{"compound": "Y2Ni2Ga", "space_group": "Immm", "method": "r2SCAN", "atomic volume [Å³/atom]": 18.4}
{"compound": "BeLi2S4Si", "space_group": "Pc, monoclinic", "method": "r2SCAN", "atomic volume [Å³/atom]": 17.9}
{"compound": "InNaTe4Zn2", "space_group": "I-4, tetragonal", "method": "HSEsol", "atomic volume [Å³/atom]": 32.0}
{"compound": "Bi2La3Se", "space_group": "Immm, orthorhombic", "method": "r2SCAN", "atomic volume [Å³/atom]": 34.1}
{"compound": "BiN2Th2", "space_group": "I4/mmm, tetragonal", "method": "r2SCAN", "atomic volume [Å³/atom]": 23.5, "expt.": "volume = 22.62 Å³/atom (diffraction)"}
{"compound": "lithium gallium selenide (LiGaSe2)", "space_group": "I-42d, tetragonal", "method": "r2SCAN", "atomic volume [Å³/atom]": 23.4, "expt.": "LiGaSe2 (Pna21): volume = 22.98 Å³/atom (diffraction)"}
{"compound": "Al2Ni5Zn", "space_group": "Cmmm, orthorhombic", "method": "r2SCAN", "atomic volume [Å³/atom]": 11.3}
{"compound": "CaFe2O4-type BaDy2O4", "method": "r2SCAN", "atomic volume [Å³/atom]": 15.5}
{"compound": "NTc2", "space_group": "P63/mmc, hexagonal", "method": "PBEsol", "atomic volume [Å³/atom]": 11.0}
{"compound": "SnGe3O8", "space_group": "Immm", "method": "r2SCANh", "atomic volume [Å³/atom]": 9.9}
{"compound": "GaNiZr4", "space_group": "P4/mcc, tetragonal", "method": "r2SCAN", "atomic volume [Å³/atom]": 19.4}
{"compound": "lithium aluminum disulfide (LiAlS2)", "space_group": "Pna21, orthorhombic", "method": "r2SCAN", "atomic volume [Å³/atom]": 19.8}
{"compound": "Al5FeNi", "space_group": "Amm2, orthorhombic", "method": "r2SCAN", "atomic volume [Å³/atom]": 13.7}
{"compound": "NaMnAsO4", "space_group": "Pnma", "method": "r2SCAN+U", "atomic volume [Å³/atom]": 12.8, "expt.": "volume = 12.76 Å³/atom (diffraction)"}
{"compound": "BaCaGe", "space_group": "Pnma, orthorhombic", "method": "HSE06", "atomic volume [Å³/atom]": 33.7}
{"compound": "Ge2NiZr2", "space_group": "C2/m, monoclinic", "method": "r2SCAN", "atomic volume [Å³/atom]": 16.9}
{"compound": "NiSc2Si", "space_group": "Amm2, orthorhombic", "method": "r2SCAN", "atomic volume [Å³/atom]": 17.4}
{"compound": "Cd2Si2As3P", "space_group": "C2", "method": "HSE06", "atomic volume [Å³/atom]": 23.2}
{"compound": "La2O5Zn2", "space_group": "Pnma, orthorhombic", "method": "r2SCAN+rVV10", "atomic volume [Å³/atom]": 13.7}
{"compound": "Al9La3Pd2", "space_group": "Immm, orthorhombic", "method": "r2SCAN", "atomic volume [Å³/atom]": 20.4}
{"compound": "Sc3GaS", "space_group": "Pnma", "method": "r2SCAN", "atomic volume [Å³/atom]": 19.9}
{"compound": "O12PoY6", "space_group": "R-3, rhombohedral", "method": "r2SCAN+rVV10", "atomic volume [Å³/atom]": 13.8}
{"compound": "CuAsO4", "space_group": "C2/c", "method": "r2SCAN", "atomic volume [Å³/atom]": 13.5}
{"compound": "S4SnZn2", "space_group": "I-4, tetragonal", "method": "HSE06", "atomic volume [Å³/atom]": 22.8}
{"compound": "N2Sc9Sn3", "space_group": "P-3m1, trigonal", "method": "r2SCAN", "atomic volume [Å³/atom]": 19.2}
{"compound": "GdKS2", "space_group": "R-3m, rhombohedral", "method": "r2SCAN+rVV10", "atomic volume [Å³/atom]": 26.1, "expt.": "volume = 26.20 Å³/atom (303 K, diffraction)"}
{"compound": "Mg2Ge2As3P", "space_group": "C2", "method": "r2SCAN", "atomic volume [Å³/atom]": 23.9}
{"compound": "Sr3Ru2O7", "space_group": "I4/mmm", "method": "r2SCAN", "atomic volume [Å³/atom]": 13.1, "expt.": "volume = 12.96 Å³/atom (diffraction)"}
{"compound": "germanium ditelluride (GeTe2)", "space_group": "P63/mmc, hexagonal", "method": "r2SCAN+D4", "atomic volume [Å³/atom]": 31.9}
{"compound": "LaIrIn2", "space_group": "Cmcm", "method": "PBEsol", "atomic volume [Å³/atom]": 22.6}
{"compound": "InLaMnO5", "space_group": "Pbam, orthorhombic", "method": "r2SCAN+U", "atomic volume [Å³/atom]": 13.0}
{"compound": "BO3SbSr3", "space_group": "P63/mmc, hexagonal", "method": "r2SCAN+rVV10", "atomic volume [Å³/atom]": 20.9}